* CuCdZn₂O₄ (space group Pm): DFT-PBEsol total magnetic moment per atom 0.1 μB per atom
* α-TeO2 (space group P41212), -3.6% uniaxial strain along [110]: HSE06@PBE calculated smallest direct gap 4.087 eV [experimental value: unstrained TeO2 (alpha-TeO2 (paratellurite), P41212): smallest direct gap 3.79 eV (powder, diffuse reflectance spectroscopy)]
* Cd₂HgTe₃ (space group C222₁): r2SCAN+rVV10 (remark: doubtful: it includes the strain energy of another functional's geometry) enthalpy of formation -0.4 eV/atom
* Ga₂In₂AsSb₃ (space group Pm), (100) in-plane biaxial strain of -3%: DFT-r2SCAN average volume per atom 29 Å3/atom
* GaBAsSb (space group R3m): PBE+D3(BJ) lowest optical-branch frequency at the BZ center (negative for an imaginary mode) 64.63 1/cm
* LaLuAl₂O₆ (space group P-3m1), (11-20) in-plane biaxial strain of +1.5%: DFT-r2SCAN cell length a 3.564 Å, unit-cell edge length c 11.58 Å, density 6.152 g cm⁻³, mean nearest-neighbor separation 1.943 Å, minimum first-shell coordination distance d_min of Al 1.792 Å, longest Al–neighbour distance in the first coordination sphere 1.813 Å
* CaSrO₄ (space group I422), -1.5% uniaxial deformation along [001]: CHGNet 0.3.0 (machine-learned potential) (remark: without LO-TO splitting) highest phonon wavenumber at q = 0 (without LO–TO splitting) 803 1/cm
* GeSi4C4Sn (space group P3m1): MACE-MPA-0 (machine-learned potential) (remark: doubtful: it relaxed to a cell whose proportions differ from the given one's by over 8%) average volume per atom 13 Å3/atom
* Fe₂NCl (space group P3m1): PET-OMat-S (machine-learned potential) (remark: without LO-TO splitting) highest phonon wavenumber at q = 0 (without LO–TO splitting) 598 1/cm
* Hf₃Si₃P₈ (space group Imm2): PET-MAD-S 1.6 (machine-learned potential) average volume per atom 20 Å3/atom
* NiAs-type nickel bismuthide (space group P6₃/mmc), (11-20) in-plane biaxial strain of +0.8%: DFT-PBEsol cell length a 4.121 Å, unit-cell edge length c 5.210 Å, density 11.70 g cm⁻³, mean nearest-neighbor separation 2.653 Å, minimum first-shell coordination distance d_min of Ni 2.605 Å, longest Ni–neighbour distance in the first coordination sphere 2.712 Å [experimental value: unstrained NiBi (anti-NiAs type, P63/mmc): a = 4.07, c = 5.33 Å (298 K)]
* Ta3Nb2C5 (space group I4/mmm): WC DOS within ~0.2 eV of EF 0.339 states/eV per atom
* RhMnS₄ (space group P2₁/c): MACE-MPA-0 (machine-learned potential) enthalpy of formation -0.5 eV/atom
* PbFe2SnO6 (space group P4/mmm): DFT-PBE calculated bandgap 0.0 eV
* K₃Ca₂Cl₇ (space group I4/mmm): DFT-PBEsol hole effective mass (harmonic mean over directions) 2.099 m₀
* thallium chloride (space group Cmcm): HSE06@PBE calculated bandgap 2.9 eV [experimental value: TlCl (Pm-3m): band gap 3.22 eV (indirect)]
* δ-WN (space group P-6m2), +2.4% uniaxial strain along [1-100]: PET-MAD-S 1.6 (machine-learned potential) lowest optical-branch frequency at the BZ center (negative for an imaginary mode) 395.3 1/cm
* NiFe (space group I4₁/amd): DFT-PBEsol average volume per atom 11 Å3/atom [experimental value: NiFe (P4/mmm): volume 11.49 Å³/atom (diffraction)]
* ZrTaWC₃ (space group P-3m1), -0.8% uniaxial deformation along [1-100]: DFT-PBEsol average volume per atom 11 Å3/atom
* Sr₂Zr₂TeSe₅ (space group Amm2): DFT-PBEsol (remark: doubtful) DOS within ~0.2 eV of EF 0.220 states/eV per atom
* GaAlN₂ (space group P3m1), ordered, space group P3m1, 50% unlike pairs: DFT-r2SCAN (remark: doubtful: it includes the strain energy of another functional's geometry) relative energy vs. the P3m1 ordering with 33% heteroatomic pairs -0.261 meV/atom
* HfSnS₂Se₂, nanosheet: DFT-r2SCAN WF 6.2 eV
* pyrochlore yttrium ruthenate: revPBE DOS within ~0.4 eV of EF 0.647 states/eV per atom, degree of spin polarisation around EF -17.38 %, largest single-site spin moment (m_max) 0.308 μ_B [experimental value: ordered moment 1.36 μB (cubic pyrochlore, for Ru, neutron powder diffraction)]
* Ga₂AlPAs₂ (space group Imm2): GFN1-xTB (tight binding) bulk elastic modulus 60 GPa
* HfWTi₂O₈ (space group Cmmm), uniaxially strained by -3% along [100], zero transverse strain: DFT-PBEsol total magnetic moment per atom 0.0 μB per atom
* FeCoB₂ (space group P2₁/m), strained +3.6% in shear between [100] and [010]: DFT-PBEsol DOS within ~0.2 eV of EF 0.662 states/eV per atom, degree of spin polarisation around EF -66.83 %, largest single-site spin moment (m_max) 0.976 μ_B, strain energy Es 6.035 meV/atom, shear stress τ 7.116 GPa
* HfFeSe (space group F-43m), +2.4% uniaxial deformation along [111]: DFT-PBE N(EF) 0.097 states/eV per atom, mean Fermi velocity ⟨vF⟩ 2.155 10⁵ m/s, stress along the uniaxial loading direction (positive for tension) 3.490 GPa
* bismuthinite (bismuth sulfide): PBE+D3(BJ) average volume per atom 24 Å3/atom [experimental value: volume 25.11 Å³/atom (diffraction)]
* GeSiO₄ (space group P2₁), -0.8% uniaxial deformation along [001]: DFT-PBEsol average volume per atom 15 Å3/atom
* Mg₂ZnS₃ (space group P3m1): PW91 calculated bandgap 2.5 eV
* MgScInC (space group P-6m2): SevenNet-l3i5 (machine-learned potential) polycrystalline shear modulus in the Voigt-Reuss-Hill approximation 25.61 GPa, Young's modulus E in the Hill approximation 66.24 GPa, C11 107.3 GPa, C12 29.82 GPa, C13 31.46 GPa, C33 83.78 GPa
* germanium monosulfide, nanosheet, biaxially strained in plane by +1.5%: PBE+D3(BJ) electron affinity 3.2 eV